How well do first-principles methods describe YRh2Si2 (I4/mmm)?

Lattice constant c: calculated: DFT (PBEsol) 9.917 Å; r2SCAN meta-GGA 9.948 Å | lab: 9.897 Å (powder, X-ray diffraction)
Lattice constant a: calculated: r2SCAN meta-GGA 4.043 Å; DFT (PBEsol) 4.013 Å | lab: 4.018 Å (powder, X-ray diffraction)